First-principles data

Within MACE-MPA-0 (machine-learned potential), Ga3Al5Sb7As [R3m] is found to have a lowest Γ-point phonon frequency excluding acoustic modes (imaginary reported as negative) of 23.91 cm⁻¹.
Within PBEsol, orthorhombic strontium metaborate [Cccm, No. 66] is found to have a lowest Γ-point phonon frequency excluding acoustic modes (imaginary reported as negative) of 45.35 cm⁻¹, an energy at which optical absorption first reaches 10 per micrometre of 8.063 eV, a spectral reflectance at 589 nm of 7.537 %, a refractive index at a wavelength of 589 nm of 1.757, a 589 nm extinction coefficient of 0.000 and a refractive index at a wavelength of 193 nm of 1.969. In experiments on SrB2O4 (Pbcn), the refractive index is 1.65 (powder, at 589 nm, middle principal value, grain immersion).
cubic HgTa3 [Pm-3n, No. 223] was studied in PBEsol, where its lowest Γ-point phonon frequency excluding acoustic modes (imaginary reported as negative) equals 63.26 cm⁻¹.
Within PET-OMAD-S (machine-learned potential), tetragonal TaZr5Ge4 [P4/m, No. 83] is found to have a lowest Γ-point phonon frequency excluding acoustic modes (imaginary reported as negative) of 98.41 cm⁻¹.
Within r2SCAN, tetragonal AsGaO2S [P4mm, No. 99] is found to have a lowest Γ-point phonon frequency excluding acoustic modes (imaginary reported as negative) of -218.5 cm⁻¹.
trigonal V3Ti3C4 [P3m1, No. 156] was studied in PET-OMat-S (machine-learned potential), where its lowest Γ-point phonon frequency excluding acoustic modes (imaginary reported as negative) equals -59.99 cm⁻¹.
Within r2SCAN, TaO2 [I41/a] (+3% shear strain between [110] and [001]) is found to have a lowest Γ-point phonon frequency excluding acoustic modes (imaginary reported as negative) of 54.57 cm⁻¹.
Within SevenNet-l3i5 (machine-learned potential), trigonal Sn2In3Ag4Sb [P3m1, No. 156] is found to have a lowest Γ-point phonon frequency excluding acoustic modes (imaginary reported as negative) of 28.20 cm⁻¹.
V5Ru [P4/mmm] was studied in SevenNet-0 (machine-learned potential), where its lowest Γ-point phonon frequency excluding acoustic modes (imaginary reported as negative) equals 71.38 cm⁻¹.
orthorhombic PtCo [Pnma, No. 62] was studied in PBEsol, where its lowest Γ-point phonon frequency excluding acoustic modes (imaginary reported as negative) equals 96.38 cm⁻¹.
Within r²SCAN+D3(BJ), C14N2H6SeS [P1] (at 4.5 GPa) is found to have a lowest Γ-point phonon frequency excluding acoustic modes (imaginary reported as negative) of 64.02 cm⁻¹.
ZnHg2SSe2 [P3m1] was studied in PET-OMat-S (machine-learned potential), where its lowest Γ-point phonon frequency excluding acoustic modes (imaginary reported as negative) equals -104.5 cm⁻¹.